r²SCAN+rVV10 gives triclinic C12H4N2Se2 (space group P-1) an electron effective mass m* of 1.64 m0.
PBEsol+DMFT predicts that SrTi2HfO6 (space group P-6m2) has a maximum long-time d-shell magnetic moment in the paramagnetic phase of 0.873 μB and a largest instantaneous d-shell moment m_inst of 1.304 μB.
DFT-r2SCAN predicts that NbSn2S3Se3 (space group R3) (at 2 GPa) has a calculated VBM–CBM gap of 0.00 eV.
DFT-PBEsol predicts that TaW4MoAs6 (space group P3m1) has an average volume per atom of 17.1 Å³ per atom.
DFT-PBEsol predicts that monoclinic Nb3Co2Rh (space group Cm) (under 6 GPa) has an average volume per atom of 13.9 Å³ per atom.
DFT-PBEsol gives rhombohedral LiSc2BiO6 (space group R3) (R3 site ordering, fraction of unlike pairs = 12%) a ΔH_f of -2.35 eV/atom.
DFT (LDA) predicts that tetragonal Cu2ZnGeSe4 (copper zinc germanium selenide) (space group I-4) has a calculated VBM–CBM gap of 0.00 eV. Measurements on Cu2ZnGeSe4 (I-4) find a band gap of 1.38 eV (powder, diffuse reflectance).
MACE-MPA-0 (machine-learned potential) predicts that tetragonal BaYCo4P4 (space group P4/mmm) (under 3 GPa) has a VRH shear modulus G of 55.46 GPa, a Young's modulus (Voigt–Reuss–Hill average) of 141.9 GPa, an elastic stiffness constant C11 of 217.8 GPa, an elastic stiffness constant C12 of 61.48 GPa, an elastic stiffness constant C13 of 79.91 GPa and an elastic stiffness constant C33 of 119.3 GPa.